compound  symmetry  lab value  method  remark  result
HfK$_{2}$F$_{6}$  Fm$\bar{3}$m  -  the RPA on formation and cohesion (on r²SCAN's orbitals)  -  random-phase-approximation (RPA) formation energy -3.53 eV per atom
MnPt  P4/mmm  -  the RPA on formation and cohesion (on r²SCAN's orbitals)  from α-Mn  random-phase-approximation (RPA) formation energy -0.729 eV per atom
cubic antiperovskite Mg$_{3}$PN  -  -  the RPA on formation and cohesion (on r²SCAN's orbitals)  -  random-phase-approximation (RPA) formation energy -0.90 eV per atom; RPA cohesive energy 3.34 eV per atom
CaNi2SiP  I4mm  -  the RPA on formation and cohesion (on r²SCAN's orbitals)  -  random-phase-approximation (RPA) formation energy -0.70 eV per atom; RPA cohesive energy 4.28 eV per atom
Li2InAlSe4  I-4  -  the RPA on formation and cohesion (on r²SCAN's orbitals)  from fcc In  random-phase-approximation (RPA) formation energy -1.176 eV per atom
LaCuNb2O7  I-4m2  -  the RPA on formation and cohesion (on r²SCAN's orbitals)  -  random-phase-approximation (RPA) formation energy -2.67 eV per atom
SnGeO4  Cmmm  -  the RPA on formation and cohesion (on r²SCAN's orbitals)  from white Sn  random-phase-approximation (RPA) formation energy -1.86 eV per atom
Al$_{2}$MgO$_{4}$ spinel  -  formation enthalpy -2300.3 kJ/mol (spinel, 298 K), cohesive energy 6.101 eV per atom  the RPA on formation and cohesion (on r²SCAN's orbitals)  -  random-phase-approximation (RPA) formation energy -3.36 eV per atom; RPA cohesive energy 5.88 eV per atom
ScNi4Sn  F-43m  -  the RPA on formation and cohesion (on r²SCAN's orbitals)  from white Sn  random-phase-approximation (RPA) formation energy -0.41 eV per atom
Ca2PdSi  Amm2  -  the RPA on formation and cohesion (on r²SCAN's orbitals)  -  random-phase-approximation (RPA) formation energy -0.563 eV per atom; RPA cohesive energy 3.35 eV per atom
Rh$_{2}$LaP$_{2}$  P4/nmm  -  the RPA on formation and cohesion (on r²SCAN's orbitals)  -  random-phase-approximation (RPA) formation energy -1.121 eV per atom
FeCo$_{2}$Si  Fm$\bar{3}$m  formation enthalpy -154 kJ/mol (powder, 298 K, high-temperature direct synthesis calorimetry)  the RPA on formation and cohesion (on r²SCAN's orbitals)  from ferromagnetic hcp Co  random-phase-approximation (RPA) formation energy -0.286 eV per atom